compound; space group; system; experiment; functional; remark; result
Bi₄PbAlSr₂; Pmma; -; -; TM; doubtful: it includes the strain energy of another functional's geometry; formation energy -0.40 eV per atom
InBr3; C2/m; sheet, 1 layer; -; PBEsol+D3(BJ); -; ionization energy 7.31 eV
Fr5Br2I3; C2/m; -; -; DFT-r2SCAN; -; formation energy -1.91 eV per atom
Al₇Ag₂Ca₃; R3̄m; neutral carbon interstitial defect (Cᵢ), 48 atoms per supercell; -; DFT-r2SCAN; -; largest shift of a host atom 0.616 Å
Al₂Ni₅Ge; C2/m; substitutional arsenic impurity at the germanium site (As_Ge), site fraction 1/4; -; DFT-HSE06; -; density of states within about 0.4 eV of the Fermi level 0.369 states/eV per atom
VZnO₃; Cmcm; -; -; BEEF-vdW; -; magnetic moment 0.20 μB per atom
InAg₅Sr; I4̄m2; (100) surface plane, 7.2 Å thin film; -; DFT-r2SCAN; -; work function 3.96 eV
RhZrGe; Pnma; (010) surface plane, 6.0 Å thin film; -; DFT-r2SCAN; doubtful: the cells may differ in a second way, such as a distortion that only some of them made, so their differences needn't come from the stated change; work function 4.28 eV
Zn₃RuCa₂; R3̄m; substitutional lithium impurity at the calcium site (Li_Ca), site fraction 1/8; -; DFT-PBEsol; -; substitution energy 0.22 eV
Ca₄H₂F₂BrCl₃; Fmm2; -; -; HSE06+D3(BJ); -; "shear modulus (Hill average) 28.74 GPa; Young's modulus (Hill average) 72.42 GPa; highest zone-centre vibration of the computed cell 1046 cm⁻¹; energy of mixing from Ca2HFBr2 and Ca2HFCl2 in the P-4m2 structure 6.791 meV/atom; Poisson's ratio (Hill average) 0.260"
ZnTi₂Ge₃; -; (110)-oriented film, ~8 Å thick, indexed on the ordered crystal's axes, outermost Ti replaced by Zr; -; HISS; -; work function 3.97 eV
NbWOs6; P-3m1; -; -; PBEsol+DMFT; -; "largest lasting moment of a d shell in the paramagnet 0.000 μB; largest instantaneous moment of a d shell 1.704 μB; mass enhancement of the quasiparticles 1.008"
GaAgSc₂; Fm3̄m; neutral vacant scandium site (Va_Sc), 32 atoms per supercell; -; DFT-HSE06; -; density of states within about 0.4 eV of the Fermi level 0.452 states/eV per atom
Pt2Au; P-3m1; (0001) surface, 7.0 Å film; -; SG4; doubtful; density of states within about 0.2 eV of the Fermi level 1.481 states/eV per atom
Ni₂Fe; Cmcm; (001) surface plane, 3.5 Å thin film; -; DFT-PBEsol; -; magnetic moment 1.41 μB per atom
SnNb₄C₂S; P6̄m2; -; -; PET-OMat-S (machine-learned potential); -; lowest optical phonon at the zone centre (negative if imaginary) 81.26 cm⁻¹
HAlTeO₅; C2/c; -; -; DFT-HSE06; -; volume 11.7 Å³ per atom
Ti2AgAl3; P3m1; (11-20) surface, 5.8 Å film; -; DFT-r2SCAN; -; "mean distance to the nearest neighbour 2.658 Å; distance between the film's outermost nuclei 4.196 Å; shortest distance between two atoms 2.638 Å"
RuSeTe; P2₁/c; (001) surface plane, 12.3 Å thin film; -; HISS+SOC; doubtful: it includes the strain energy of another functional's geometry; surface energy 0.88 J/m²
lanthanum platinum borocarbide; I4/mmm; (100) surface plane, 5.8 Å thin film; -; DFT-PBEsol; -; density of states within about 0.2 eV of the Fermi level 0.500 states/eV per atom
Sn₃CuRh₄La₂; P4̄m2; neutral vacant tin site (Va_Sn) (4-fold site), 30-site supercell, all Δμ = 0 relative to the elemental phases; -; DFT-HSE06; doubtful: it includes the strain energy of another functional's geometry; formation energy 2.57 eV
antimony selenide; P2₁/m; (010) surface plane, 4.0 Å thin film; Sb2Se3 (orthorhombic, Pbnm setting, Pnma): ionisation energy = 5.13 eV ((100) face, XPS valence band edge and secondary electron cut-off); HISS; -; ionization energy 6.05 eV
SrBaGeSe₄; P2₁/m; substitutional tellurium impurity at the selenium site (Te_Se) (site 2 of 3), site fraction 1/16; -; HSEsol; -; "calculated widest gap near the Fermi level 2.306 eV; calculated gap between filled and empty levels 2.306 eV"
Zr2Ir3Ni3; Pmmm; Fe substituting for Ir (site 3 of 3), 16.7% Fe; -; DFT (LDA); -; "density of states within about 0.4 eV of the Fermi level 0.880 states/eV per atom; spin polarisation near the Fermi level -18.35 %; net spin moment of the cell 3.204 μB; largest spin moment on one atom 2.147 μB"